Calculated properties

At the r2SCANh level, MgCd3STe3 in P3m1 shows a calculated widest gap in the density of states around E_F of 1.792 eV and a calculated electronic gap between occupied and empty levels of 1.792 eV.
According to TASK, a Ca dopant on a Ba site (Ca_Ba) (6-fold site) in gurimite (Ba3V2O8) (x_Ca = 16.7%) has a calculated widest gap in the density of states around E_F of 4.693 eV and a calculated electronic gap between occupied and empty levels of 4.693 eV. As measured, undoped Ba3V2O8 (R-3m) has an optical gap of 3.57 eV (powder, diffuse reflectance edge).